## PTaO$_{4}$ (Cmmm, orthorhombic)
DFT (PBE) results
ΔH$_{f}$: -1.82 eV per atom

## AlB$_{7}$P$_{8}$ (P$\bar{6}$m2, hexagonal), at 6 GPa
PBE+D3(BJ) results
volumetric strain: -12.15 %

## Tb7Ni4Sn13 (P4/m)
DFT (PBE) results
volume per atom: 23.5 A^3/atom

## FeCoNi$_{2}$ (Pmma, orthorhombic)
PET-OMat-S (machine-learned potential) results
lowest zone-center optical phonon frequency (negative if imaginary): 140.3 cm^-1

## Zn2STe (P-4m2), -3% biaxial strain in the (001) plane, other dimensions held
DFT (PBE) results
lowest zone-center optical phonon frequency (negative if imaginary): 65.94 cm^-1

## BiSbSe2Br2 (P21/m), on the lattice of BiSbSe2I2
DFT (PBE) results
computed band gap: 1.24 eV

## rhombohedral rubidium germanium triiodide (R3m, rhombohedral), +1.5% biaxial strain in the (10-10) plane
vdW-DF-cx results
remark: doubtful: the k-mesh, or the interpolation on it, may be too coarse
hole effective mass (harmonic mean over directions): 0.086 m_0
strain energy E$_{s}$: 1.545 meV/atom

## ZrTi$_{3}$O$_{8}$ (P$\bar{4}$m2, tetragonal), +2.4% biaxial strain in the (001) plane
DFT (PBE) results
computed band gap: 1.89 eV

## Zn$_{6}$SeS$_{2}$Te$_{3}$ (P31m, trigonal)
PBE+rVV10L results
ΔH$_{f}$: -0.54 eV per atom

## lead zirconate titanate 50/50 (Pb$_{2}$ZrTiO$_{6}$) (R3m, rhombohedral)
DFT (PBE) results
ΔH$_{f}$: -2.37 eV per atom

## gallium monophosphide (GaP) (R$\bar{3}$m, rhombohedral), +1% biaxial strain in the (11-20) plane
PET-OMAD-S (machine-learned potential) results
volume per atom: 20.4 A^3/atom
expt.: unstrained GaP (F-43m): volume = 20.24 Å³/atom (diffraction)

## barium cuprate (BaCuO$_{2}$) (Cmcm, orthorhombic)
DFT (PBEsol) results
mass density: 5.955 g/cc
mean nearest-neighbour distance: 2.056 angstrom
a-axis length: 3.942 angstrom
lattice constant b: 16.38 angstrom
c: 4.023 angstrom
average distance from the Ba site to its 7 nearest neighbors: 2.756 angstrom

## zincblende boron monophosphide (F$\bar{4}$3m, cubic)
AM05 results
computed band gap: 1.10 eV
expt.: band gap = 2.1 eV (zincblende, 300 K)

## InAl$_{3}$Sb$_{4}$ (Pm, monoclinic), at 0.5 GPa
HSE06@PBE results
computed E$_{g}$^dir: 1.320 eV

## purple plague (AuAl2) (Fm-3m), on the lattice of AuGa2
DFT (PBEsol) results
C44: 50.90 GPa
Poisson's ratio (Hill): 0.313
longitudinal sound velocity v$_{l}$ (polycrystalline): 4.461 km/s
transverse sound velocity v$_{t}$ of the polycrystalline aggregate: 2.326 km/s
θ$_{D}$^el: 291.6 K
expt.: unstrained AuAl2 (Fm-3m): Debye temperature = 192 K (from 197Au recoil-free fraction, Mössbauer recoil-free fraction)

## Cd$_{2}$MnOF$_{4}$ (Cmcm, orthorhombic)
PBE+U results
volume per atom: 16.7 A^3/atom

## Fe$_{2}$CoPtB$_{2}$ (Fmm2, orthorhombic)
MACE-MPA-0 (machine-learned potential) results
ΔH$_{f}$: -0.21 eV per atom

## Ti4Pt3NiGe4 (R3m)
optB88-vdW results
remark: doubtful: it includes the strain energy of another functional's geometry
ΔH$_{f}$: -0.81 eV per atom

## Cs$_{2}$AuAsI$_{6}$ (P4/mmm, tetragonal), P4/mmm order with 33% unlike pairs
DFT (PBEsol) results
D(E) averaged from about 0.4 eV below to about 0.4 eV above E$_{F}$: 0.211 states/eV per atom
energy per atom referenced to the Fm$\bar{3}$m atomic arrangement: 10.70 meV/atom

## PbZrO3 (P4mm)
rev-vdW-DF2 results
mass density: 7.846 g/cc
mean nearest-neighbour distance: 2.150 angstrom
a-axis length: 4.146 angstrom
c: 4.266 angstrom
mean first-shell distance ⟨R⟩ for the Zr site: 1.988 angstrom
expt.: PbZrO3 (Pbam): density = 8.3 g/cm³

## InSc$_{3}$O$_{6}$ (Cm, monoclinic)
DFT (PBE) results
mean first-shell distance ⟨R⟩ for the Sc site: 2.069 angstrom

## barium aluminum niobate (Ba$_{2}$AlNbO$_{6}$) (P4/mmm, tetragonal)
MACE-MPA-0 (machine-learned potential) results
C44: 107.4 GPa
Poisson's ratio (Hill): 0.236
longitudinal sound velocity v$_{l}$ (polycrystalline): 6.628 km/s
transverse sound velocity v$_{t}$ of the polycrystalline aggregate: 3.895 km/s
θ$_{D}$^el: 540.9 K

## HgSe$_{2}$ (Pa$\bar{3}$, cubic)
DFT (PBEsol) results
D(E) averaged from about 0.4 eV below to about 0.4 eV above E$_{F}$: 0.230 states/eV per atom
C11: 48.77 GPa
C12: 54.82 GPa
C44: 14.44 GPa

## CoFe$_{2}$ (Fmmm, orthorhombic), -2% biaxial strain in the (001) plane
r2SCAN meta-GGA results
computed band gap: 0.00 eV